Computed values

Experiment gives unstrained W0.5Mo0.5S2 (alloy, P63/mmc) a smallest direct gap of 1.85 eV (photoluminescence). Within GFN1-xTB (tight binding), ordered W0.5Mo0.5S2 [#187] (+2% uniaxial deformation along [1-100]) (remark: doubtful: it relaxed to a cell whose proportions differ from the given one's by over 8%) is found to have a calculated direct band gap of 1.032 eV.
InGaY2N4 [I-4] (at 10 GPa) was studied in GLLB-SC, where its calculated direct band gap equals 3.813 eV.